According to r2SCAN+D3(BJ), a neutral platinum vacancy defect (Vac_Pt) (site 2 of 2) in Pt₂S₃Se₃Ta in P3m1 (relative to the pure elements, supercell of 36 atoms) has a defect formation enthalpy ΔHf of 3.68 eV. At the HSE06 hybrid DFT level, a neutral selenium vacancy defect (Vac_Se) (site 3 of 3) in a sheet of ordered In₀.₇₅Ga₀.₂₅Se₀.₇₅S₀.₂₅ (periodic cell with 32 atoms) shows a distance between the outermost atomic planes of 5.345 Å, a mean radial displacement of the defect's first coordination shell (positive outward) of -0.282 Å and a largest host-atom relaxation distance of 0.366 Å. According to DFT (PBEsol), GeNi₃(100) surface in Pmmn (t_film = 8.1 Å) has a N(E) within ~0.2 eV of EF of 1.032 states/eV per atom. According to r2SCAN meta-GGA, lanthanum cobaltite (LaCoO₃) in Pnma has a volume per atom of 11.0 A^3/atom. When LaCoO3 (Pm-3m) is measured, the volume is 11.15 Å³/atom (diffraction). At the HSE06 hybrid DFT level, AlAsCdS in R3m shows a volume per atom of 23.9 A^3/atom. According to r2SCAN meta-GGA, Al₂Mo₂TaW₃ in Pmm2 has a mean nearest-neighbour (NN) distance of tantalum for a coordination number of 14 of 2.903 Å. According to r2SCAN meta-GGA, ordered Ta₀.₅Nb₀.₅C in P-1 has a N(E) within ~0.4 eV of EF of 0.327 states/eV per atom. At the DFT-LDA level, a neutral Hf-on-Nb antisite (next to 4 C and 2 N) in Hf4Nb2C3N3 in P2/m (24-atom cell) shows a N(E) within ~0.4 eV of EF of 0.289 states/eV per atom. At the r2SCAN meta-GGA level, zirconium substituting for copper (Zr_Cu) in chalcopyrite copper gallium diselenide (1 in every 8 substituted) shows an a-axis lattice constant of 5.679 Å, a lattice parameter c of 11.27 Å, a ⟨d⟩ from the doped site to its 4 NNs of 2.621 Å and a volume change per atom of 4.096 %. According to SOGGA, Cl₅Cs₂Tl(100) surface in I4mm (t_film = 15.4 Å) has an ionization potential (IP) of 7.10 eV. According to r2SCAN meta-GGA, a neutral native nickel interstitial (Niᵢ) in Co₂NiTe₄ in I4₁/amd (relative to the pure elements, supercell of 28 atoms) has a defect formation enthalpy ΔHf of 0.44 eV. At the HISS+SOC level, Ag₂CdGeSe₂Te₂(110) surface in Fmm2 (t_film = 6.1 Å) shows a conduction band minimum below the vacuum level of 4.07 eV. At the optPBE-vdW level, CFLaN₂(100) surface in Cmcm (t_film = 3.8 Å) shows an ionization potential (IP) of 6.47 eV. According to r2SCAN+D3(BJ), a sheet of ThOHCl in R-3m (2 layers) has a direction-averaged hole mass mh (harmonic mean) of 4.371 m0. According to DFT-LDA, the (001) surface of Ag4Cu in C2/c (6.9 Å film) has a N(E) within ~0.2 eV of EF of 0.326 states/eV per atom. According to HSE06 hybrid DFT, Na substituting for Ge in chalcopyrite CdGeAs2 in I-42d (1 in 8) (remark: doubtful: it includes the strain energy of another functional's geometry) has a substitution energy of 2.68 eV. At the r2SCAN+rVV10 level, ruthenium substituting for iron (Ru_Fe) in iron monoaluminide (FeAl) in Pm-3m (1 in every 16 substituted) (remark: doubtful) shows a N(E) within ~0.4 eV of EF of 0.728 states/eV per atom, a spin polarisation in the vicinity of the Fermi level of -59.15 %, a net magnetic moment of the simulation cell (spin only) of 23.03 μ_B and a maximum site-projected spin moment of 2.886 μ_B. According to HSE06 hybrid DFT, a neutral thallium-on-tellurium antisite defect (Tl_Te) (site 2 of 4) in SnTe₅Tl₂ in Fmmm (relative to the pure elements, supercell of 32 atoms) (remark: doubtful: it includes the strain energy of another functional's geometry) has a defect formation enthalpy ΔHf of 0.12 eV. At the r2SCAN meta-GGA level, a film with its surfaces parallel to the (001) planes of Co₇Ti₂ (≈12 Å thick, Co → Ir substitution at the outermost Co sites) (remark: doubtful) shows a magnetic moment per atom of 0.83 μB per atom. At the PET-OMat-S (machine-learned potential) level, yttrium substituting for calcium (Y_Ca) in AuCaSr₂ in Cmcm (1 in every 6 substituted) shows a substitution energy of 0.50 eV. According to DFT (PBEsol), Hg₂S₂Se₃TeZn₄ in Cm has a density of 6.236 g/cm³, an average nearest-neighbour interatomic distance of 2.434 Å, an a-axis lattice constant of 21.38 Å, a lattice constant b of 4.080 Å, a lattice parameter c of 7.053 Å and an angle β between the conventional lattice vectors a and c of 109.2 °. According to DFT (PBEsol), GaIn₈Pt₃(111) surface in Pm-3m (t_film = 7.4 Å) has a workfunction of 4.19 eV. According to HSE06 hybrid DFT, a neutral Si vacancy in Cs2SiS3 in C2/m (36-atom cell) has a mean radial displacement of the defect's first coordination shell (positive outward) of -0.308 Å and a largest host-atom relaxation distance of 2.041 Å. According to DFT (PBEsol), ordered Cd₀.₆Zn₀.₄Se₀.₄Te₀.₆(11-20) surface in R3m (t_film = 6.5 Å) has a conduction band minimum below the vacuum level of 3.86 eV. At the DFT (PBEsol) level, Cd substituting for Au in Ti3Co2Au3 in P-62m (1 in 9) shows a substitution energy of 0.63 eV. According to r2SCAN+rVV10, AgAl₅Ni₄(110) surface in P4/mmm (t_film = 8.1 Å) has a γ_surf of 1.81 J/m^2. According to HSE12, ordered LaIn₀.₅Ga₀.₅(110) surface in Fm-3m (t_film = 10.8 Å) has a N(E) within ~0.2 eV of EF of 0.456 states/eV per atom. At the r2SCANh level, nitrogen substituting for oxygen (N_O) (next to 2 Zr) in ordered PbZr₀.₅Ti₀.₅O₃ in Cm (1 in every 18 substituted) (remark: doubtful) shows a calculated maximum bandgap in the neighbourhood of the Fermi energy of 1.488 eV. At the DFT (PBEsol) level, Mg₆S₅Se in Pm shows a volume per atom of 23.1 A^3/atom. At the DFT (PBEsol) level, GaMg₃(111) surface in Pm-3m (t_film = 5.0 Å) (remark: doubtful) shows a N(E) within ~0.2 eV of EF of 0.416 states/eV per atom. At the PBEsol+SOC level, a neutral Tb vacancy in TbNi4Au in F-43m (24-atom cell) shows a N(E) within ~0.4 eV of EF of 1.890 states/eV per atom, a net magnetic moment of the simulation cell (spin only) of 23.09 μ_B, a maximum site-projected spin moment of 5.827 μ_B and a largest orbital moment magnitude on any atom of 1.242 μ_B. At the DFT (PBEsol) level, ordered Cd₀.₅Zn₀.₅Te(110) surface in Pmc2₁ (t_film = 7.7 Å) shows a γ_surf of 0.25 J/m^2.